First-principles data

At the r²SCAN level, trigonal Os6WCr (P-3m1) shows a volume of 14.0 Å³/atom. According to r²SCAN, orthorhombic FeZrHf5As2 (Amm2) has a density of states within about 0.4 eV of the Fermi level of 0.755 states/eV per atom, a shear modulus (Hill average) of 79.84 GPa, a Young's modulus (Hill average) of 201.6 GPa, an energy of mixing from Zr6FeAs2 and Hf6FeAs2 in the P-62m structure of 15.04 meV/atom, a Poisson's ratio (Hill average) of 0.263 and a longitudinal speed of sound in a polycrystal of 4.603 km/s. According to PET-OMat-S (machine-learned potential), monoclinic Cu3Ba4 (C2/m) has a bulk modulus of 16 GPa. At the GGA-PBEsol level, a Pt-on-Au substitution (Pt(Au)) in tetragonal AuAgRb2H6 (I4/mmm) (1 in 4) shows a calculated widest gap near the Fermi level of 1.156 eV and a calculated gap between filled and empty levels of 0.000 eV. According to GGA-PBEsol, cubic Ga4Cu4Ca3 (I-43m) (remark: without LO-TO splitting) has a highest zone-center phonon of 291 cm-1. According to GGA-PBEsol, a neutral missing Sn atom (v(Sn)) (site 1 of 2) in trigonal GeSi3C3Sn (P3m1) (48-atom cell, from the pure elements) (remark: doubtful: the cell isn't fully relaxed) has a formation energy of 3.60 eV. According to SOGGA, cubic Ru6TiScB (F-43m) has a formation energy of -0.23 eV/atom. According to TASK, a freestanding sheet of In2Sb4Se4Te5 (remark: doubtful) has an electron affinity of 4.32 eV. According to PET-OMat-S+D3(BJ) (machine-learned potential), a Re-on-Cd substitution (Re(Cd)) in ilmenite SnCdO3 (R-3) (1 in 8) has a substitution energy of 3.11 eV. At the rVV10 level, an Ag-on-Pd substitution (Ag(Pd)) in monoclinic SnPdS4 (P2/m) (25% Ag) shows a density of states within about 0.4 eV of the Fermi level of 0.251 states/eV per atom. According to HLE17, a Bi-on-Te substitution (Bi(Te)) (site 1 of 2) in triclinic ordered PtS0.4Se1.2Te0.4 (P1) (1 in 4) has a density of states within about 0.4 eV of the Fermi level of 0.292 states/eV per atom. According to DFT-LDA, a Bi-on-Ga substitution (Bi(Ga)) (site 1 of 2) in gamma-GaSe (1 in 14) (remark: doubtful: it includes the strain energy of another functional's geometry) has a substitution energy of 1.98 eV. According to GGA-PBEsol, tetragonal Co3Ti2Y (P4/mmm) (remark: without LO-TO splitting) has a highest zone-center phonon of 304 cm-1. According to HSE, a neutral Ga vacancy in GaAl3P2As2 (R3m) (32-atom cell) (remark: doubtful: the moment doesn't fit the electron count, so bands are partly filled on this k-mesh) has a calculated widest gap near the Fermi level of 1.115 eV, a calculated gap between filled and empty levels of 0.000 eV, a net spin moment of the cell of 1.5 μB and a largest spin moment on one atom of 0.312 μB. At the HISS level, tetragonal Pt3IrCa2Si4 (P-4m2) shows a density of states within about 0.4 eV of the Fermi level of 0.248 states/eV per atom. At the GGA-PBEsol level, a W-on-Mo substitution (W(Mo)) in trigonal MoTaSi2C4 (P3m1) (1 in 4) shows a density of states within about 0.4 eV of the Fermi level of 0.344 states/eV per atom. According to r²SCAN, CaMgO4 (P21/c) has a formation energy of -2.02 eV/atom. According to GGA-PBEsol, orthorhombic TiZrN (Pmmn) has a bulk modulus of 161 GPa. According to r²SCAN, orthorhombic W3V (Immm) has a volume of 15.2 Å³/atom. At the DFT-LDA level, a neutral Ta vacancy in Ti4TaN4 (I4/m) (36-atom cell, from the pure elements) (remark: doubtful: it includes the strain energy of another functional's geometry) shows a formation energy of 2.65 eV. At the MACE-MPA-0 (machine-learned potential) level, orthorhombic Ti2Ca2S3O3 (Fmm2) shows a highest zone-centre vibration of the computed cell of 715.0 cm⁻¹. According to HSE, an In-on-vanadium substitution (In(V)) in tetragonal MoVO5 (P4/n) (1 in 4) has a calculated gap between filled and empty levels of 1.847 eV, a net spin moment of the cell of 2 μB and a largest spin moment on one atom of 0.995 μB. According to r²SCAN, alpha-AuTi has a lattice constant a of 3.323 Å and a lattice constant c of 6.097 Å. As measured, it has a = 3.335, c = 6.028 Å. According to GGA-PBEsol, monoclinic ordered Hg0.5Zn0.5S0.75Se0.25 (Cm) has a hole mass (harmonic mean over directions) of 0.140 m_e, a shear modulus (Hill average) of 21.94 GPa, a Young's modulus (Hill average) of 59.18 GPa, a Poisson's ratio (Hill average) of 0.348 and a longitudinal speed of sound in a polycrystal of 3.836 km/s. According to GGA-PBEsol, tetragonal NiPd2 (I4/mmm) has a volume of 13.3 Å³/atom. At the PET-OMat-S (machine-learned potential) level, Ti2Cr (I4/mmm) shows a shear modulus (Hill average) of 15.35 GPa, a Young's modulus (Hill average) of 44.11 GPa, an elastic constant C11 of 193.7 GPa, an elastic constant C12 of 90.07 GPa, an elastic constant C13 of 87.63 GPa and an elastic constant C33 of 146.1 GPa. At the GGA-PBEsol level, the (110) surface of VWGe4 (P4/mmm) (9.3 Å film) shows a work function of 4.36 eV. At the HSE level, a (001) film of Nb2Co7 (about 12 Å thick, with Ru for the outermost Co) shows a calculated band gap of 0.00 eV. According to mBEEF, Hf substituting for Y (next to 6 S) in Y6Se2S3 (C2/m) (1 in 18) has a density of states within about 0.4 eV of the Fermi level of 0.591 states/eV per atom. According to HSE, the (001) surface of Y2ZnSn (P21/m) (7.9 Å film) has a work function of 2.66 eV. According to HSE, a neutral Sb vacancy in In3SbSe2 (I4/mmm) (30-atom cell, from the pure elements) (remark: doubtful: it includes the strain energy of another functional's geometry) has a formation energy of 0.88 eV. At the DFT-LDA level, a neutral missing W atom (v(W)) (site 1 of 2) in trigonal ordered Ta0.5Nb0.5WCo6 (P3m1) (48-atom cell) shows a density of states within about 0.4 eV of the Fermi level of 1.174 states/eV per atom, a spin polarisation near the Fermi level of -6.92 %, a net spin moment of the cell of 6.801 μB and a largest spin moment on one atom of 0.740 μB.